Hf₄TaW₃Si₄ in I4̄2m, (001)-plane biaxial strain: -2.25%, cell clamped out of plane by HISS (remark: doubtful) -> DOS within ~0.4 eV of E_F 0.329 states/eV per atom
K2MgH4 in I4/mmm by DFT-PBEsol -> static dielectric constant κ 7.7
FrAu₃S₂ in P3̄m1 by DFT-PBEsol -> lowest optical phonon frequency at Γ (imaginary shown as negative) 34.25 cm^-1, orientationally averaged electronic relative permittivity ε_r,∞ 5.921, polarization-averaged long-wavelength refractive index 2.433, n_e − n_o -0.559
SrZn₂GaSi in I4mm, +2.4% strain along the [100] axis, no transverse cell relaxation by HSE12s -> computed band gap E_g 0.00 eV
AgInTe₂ in C2 by DFT (r2SCAN) -> mean atomic volume 34.1 Å^3/atom; vs measured: AgInTe2 (I-42d): volume 33.02 Å³/atom (diffraction)
Sc₂MoGa₅ in I4mm by AM05 (remark: doubtful: it includes the strain energy of another functional's geometry) -> enthalpy of formation -0.44 eV atom⁻¹
MnFeInGa in Pmmm, -3% biaxial strain in the (010) plane, other dimensions held by LAK -> DOS within ~0.2 eV of E_F 0.330 states/eV per atom, Fermi velocity averaged over the Fermi surface 6.943 10⁵ m/s, spin polarization around the Fermi energy -11.79 %, largest on-site spin moment 3.571 Bohr magnetons
MgCdZn₂ in I4/mmm by SCAN -> mean atomic volume 17.2 Å^3/atom
Li₁₀N₃Br in P6̄m2, ε_biax = -1% in the (0001) plane by PBEsol+D3(BJ) -> strain energy E_s 1.245 meV per atom, average in-plane stress (σ_xx + σ_yy)/2 (tensile > 0) -1.398 GPa
BaAg₃In in I4mm by r²SCAN+SOC -> computed band gap E_g 0.00 eV
Mg₂Y in I4/mmm by optB88-vdW -> enthalpy of formation -0.06 eV atom⁻¹; vs measured: Mg2Y (P63/mmc): formation enthalpy -42.61 kJ/mol, or -0.1472 eV/atom (calorimetry)
Sb3GaSe2S2Te2 in Cm by rVV10 -> enthalpy of formation -0.28 eV atom⁻¹
V₄GaGe in P4/mmm, ε_biax = -1% in the (001) plane by DFT-PBEsol -> mean atomic volume 13.2 Å^3/atom
Rb₂PdF₃Br in Amm2 by DFT-PBEsol (remark: doubtful) -> reciprocal of the direction-averaged inverse hole effective mass 2.457 m_0
Li₅H₄F in R3̄m by mTASK -> computed minimum direct band gap 7.938 eV
Cu2CaGeS4 in I-42m by hybrid DFT (HSE06) -> computed band gap E_g 2.52 eV